DFT results

With EAM (force field), we obtain for cubic Co7Ni (Fm-3m) an aggregate compressional wave velocity VP of 5.457 km s⁻¹, a speed of sound (shear waves, polycrystal) of 2.686 km s⁻¹ and a Debye temperature (elastic) of 402.0 K.

With rVV10, we obtain for tetragonal RhSi4O10 (P4/ncc) a directional harmonic mean hole mass ⟨1/mh*⟩⁻¹ of 3.012 m₀ and a maximum atom-resolved spin moment of 1.481 μ_B.

With r²SCAN, we obtain for anatase-type stannic oxide a speed of sound (shear waves, polycrystal) of 3.028 km s⁻¹ and a Debye temperature (elastic) of 423.7 K. Experiment gives SnO2 (P42/mnm) a transverse speed of sound of 3.809 km/s (single crystal, Voigt-Reuss-Hill average of ultrasonic elastic constants). Experiment gives SnO2 (rutile, P42/mnm) a Debye temperature of 563 K.

With r²SCAN, we obtain for tetragonal Sn2Si5C (I-4) (biaxially strained by +1.2% in the (001) plane) an atomic volume of 20.1 Å³/atom.

With LDA, we obtain for GeH4 (I-43m) (at 1 GPa) an atomic volume of 10.8 Å³/atom.

Calculations on cubic MgLuCu2 (Fm-3m) with r²SCAN yield a near-Fermi-level density of states (DOS, window half-width ≈ 0.2 eV) of 0.609 states/eV per atom, a Fermi-surface average of vF of 5.887 10⁵ m/s, a modulus of rigidity (Hill average) of 32.10 GPa, an E_VRH of 85.11 GPa, an elastic stiffness constant C11 of 116.5 GPa and an elastic stiffness constant C12 of 63.91 GPa.

With PBE+U, we obtain for triclinic Na6CrNi5O12 (P-1) an atomic volume of 10.3 Å³/atom.

With r²SCAN, we obtain for hexagonal-diamond germanium (+1.5% [0001]/[1-100] shear strain) an E(ε) − E(0) of 0.719 meV atom⁻¹ and a stress in shear of 0.663 GPa.

Calculations on rhombohedral SrPdBi2O6 (R3) with vdW-DF2 (remark: doubtful: the cell is unstable against strain in DFT) yield a bulk modulus K of 90 GPa.

With PET-MAD-S 1.6+D3(BJ) (machine-learned potential), we obtain for orthorhombic carbon dioxide (Pbcn) (biaxially strained by -0.75% in the (100) plane) an atomic volume of 14.4 Å³/atom. In the lab, unstrained CO2 (Pa-3) shows a volume of 14.82 Å³/atom (150 K, diffraction).

Calculations on monoclinic C2HgN2Se2 (C2/m) (under an applied pressure of 0.5 GPa) with HSE06+D3 yield a d_max from C to its first coordination shell of 1.163 Å and a relative volume change of -4.985 %.

Calculations on trigonal Be4Zn2Se5Te (P3m1) (biaxially strained by -0.5% in the (0001) plane) with evGW0@r2SCAN yield a calculated direct gap Eg,dir of 3.422 eV.